NbRh2Co in #123 | DFT (LDA) | volume per atom 13.2 A^3/atom
Ba3Sr5Mg in #44, (010)-plane biaxial strain: +0.75% | DFT-r2SCAN | volume per atom 54.2 A^3/atom
Mo2Co5Ni in #38 | SevenNet-l3i5 (machine-learned potential) | volume per atom 11.6 A^3/atom
C18H12Br4 in P-1 | rVV10 | volume per atom 12.5 A^3/atom
ZnSnO3 (zinc metastannate) in #140 | DFT-r2SCAN | volume per atom 11.8 A^3/atom
Sb2Si3S9 in #176 | r2SCAN+D3(BJ) | volume per atom 25.5 A^3/atom
PtS (platinum monosulfide) in #84, (100)-plane biaxial strain: -2% | DFT-PBEsol | volume per atom 16.5 A^3/atom [observed: unstrained PtS (P42/mmc): volume = 18.36 Å³/atom (diffraction)]
Gd2S3-type Sc2O3 in Pnma | DFT-HSE06 | volume per atom 10.4 A^3/atom [observed: Sc2O3 (Ia-3): volume = 11.89 Å³/atom (296 K, diffraction)]
YSe2 in Immm | DFT-PBEsol | volume per atom 24.5 A^3/atom
PdPbBr6 in #166 | BEEF-vdW | volume per atom 36.7 A^3/atom
Cu3Au-type PtCu3, (110)-plane biaxial strain: +2% | DFT-PBEsol | volume per atom 12.6 A^3/atom
Mn4Pt2CuAu in #21 | DFT-r2SCAN | volume per atom 14.6 A^3/atom
K4NiO4 in #12 | PET-OMat-S (machine-learned potential) | volume per atom 18.9 A^3/atom
C6H3F3 in C2/c, at 2 GPa | r2SCAN+D3(BJ) | volume per atom 9.5 A^3/atom [observed: C6H3F3 (C2/c) at ambient pressure: volume = 11.65 Å³/atom (233 K, diffraction)]
CrB-type tantalum monoboride, (001)-plane biaxial strain: -0.5% | CHGNet 0.3.0 (machine-learned potential) | volume per atom 11.4 A^3/atom [observed: unstrained TaB (Cmcm): volume = 11.21 Å³/atom (diffraction)]
CuSn2Sb3 in #8 | PET-OMat-S (machine-learned potential) | volume per atom 32.6 A^3/atom
TaNbSe in #99, 27% unlike-species pairs, P4mm ordering | r2SCAN+D3(BJ) | volume per atom 18.7 A^3/atom
Ta4N5 in #87, (100)-plane biaxial strain: -3% | DFT-r2SCAN | volume per atom 10.8 A^3/atom
NaBaAgSnS4 in #82 | DFT-r2SCAN | volume per atom 25.9 A^3/atom
Li4NpO5 in #87 | PBEsol+U | volume per atom 9.8 A^3/atom
beta-uranium disilicide in #191 | PET-OMat-S (machine-learned potential) | volume per atom 17.9 A^3/atom [observed: volume = 20.08 Å³/atom (diffraction)]
LaTaP2 in #166 | DFT-PBEsol | volume per atom 19.9 A^3/atom
HfSn2PtS8 in C2/m | rMS-RPBEl | volume per atom 23.5 A^3/atom
Li2CdSiTe4 in I-42m, -2.25% uniaxial strain along [001] | PBEsol+D3 | volume per atom 28.9 A^3/atom
TiPdAu in #107 | DFT-PBEsol | volume per atom 15.7 A^3/atom
rutile vanadium dioxide in #136 | DFT-PBEsol | volume per atom 9.6 A^3/atom [observed: volume = 9.77 Å³/atom (diffraction)]
PbMn2S6 in P-31m | DFT-PBEsol (remark: not the ground state) | volume per atom 19.3 A^3/atom
Hf4CrN5 in #166 | DFT-PBEsol | volume per atom 10.8 A^3/atom
VNO2F6 in Cmmm, at 2 GPa | rev-vdW-DF2 | volume per atom 11.5 A^3/atom
La4BiS7 in #115, at a pressure of 4 GPa | DFT-HSE06 | volume per atom 22.7 A^3/atom
MnAl (manganese aluminum) in #221, (001)-plane biaxial strain: +0.8% | MS1 | volume per atom 13.7 A^3/atom
AgYPo2 in #166 | r2SCANh | volume per atom 31.4 A^3/atom